Simulation summary

Compound, Space group, System, Functional, Volume [Å³ per atom], lab value
K₂ZrTaO₆, "Fm3̄m, cubic", -, PBEsol, 14, -
BaMgZn₂Ge₂, "C2/m, monoclinic", -, r²SCAN, 22, -
SiGe, "P3̄m1, trigonal", biaxially strained by +0.75% in the (0001) plane, HSE06, 22, -
CsCl₂, "C2/m, monoclinic", -, r²SCAN, 39, -
Cd₅ZnTe₂S₂Se₂, "Cm, monoclinic", -, Stillinger-Weber (force field), 28, -
ZrVRu₂, "P4/mmm, tetragonal", -, PBEsol, 15, -
InSeO₃F, "P2₁/m, monoclinic", -, HSE06, 15, -
dicalcium plumbide, "Fm3̄m, cubic", -, PET-OMat-S (machine-learned potential), 37, -
ZnInNO, "Pmc2₁, orthorhombic", -, PET-MAD-S 1.6 (machine-learned potential), 14, -
AlSCl, "P3m1, trigonal", uniaxial strain ∥ [11̄00]: +1.5%, rVV10, 24, -
MgCdS₂, "R3̄m, rhombohedral", -, N12, 24, -
HfZr₂TiN₄, "P6̄m2, hexagonal", -, HSE06, 11, -
Na₂InGaSe₄, "I4̄2m, tetragonal", -, TPSSh, 29, -
NbVAl, "Imma, orthorhombic", -, N12, 15, -
In₃Ga₂P₄As, "Imm2, orthorhombic", biaxially strained by -1.5% in the (001) plane, HSE06, 24, -
RbPCl₆, "C2/m, monoclinic", -, HSE06, 31, -
Co2P2SeS, P21, -, PET-OMat-S+D3(BJ) (machine-learned potential), 13, -
half-Heusler TiPtGe, -, -, r²SCAN, 18, -
LaGaIn₂O₆, "R3̄, rhombohedral", -, r²SCAN, 14, -
ZnAl₄As₄S, "R3m, rhombohedral", -, PET-OMat-S (machine-learned potential), 23, -
Y₂NBi, "P4/nmm, tetragonal", biaxially strained by -1% in the (110) plane, PET-OMAD-S (machine-learned potential), 22, -
AlIn₂AuO₆, "P1̄, triclinic", -, HSE06, 11, -
ZnSnTe₂, "R3̄m, rhombohedral", -, PET-OMAD-S (machine-learned potential), 26, -
Pb2CaAsBr2Cl, P4/mmm, -, LDA, 30, -
LaCeIr₂Ga₆, "Amm2, orthorhombic", -, SOGGA, 19, -
ZrPtGa, "P6₃/mmc, hexagonal", -, PBEsol, 17, -
YRhF₆, "R3̄, rhombohedral", -, WC, 16, -
Ca₂AsI, "R3̄m, rhombohedral", -, LDA, 28, volume 31.10 Å³/atom (diffraction)
Y₂CuZnBi₂O₂, "P4̄m2, tetragonal", -, LDA, 19, -
NbCuNi₆, "Cmmm, orthorhombic", -, PBEsol, 11, -
Al6PAs3Sb2, P3m1, -, GAM, 26, -
Mg₃HgTe₄, "P4̄3m, cubic", at p = 8 GPa, PBEsol, 29, -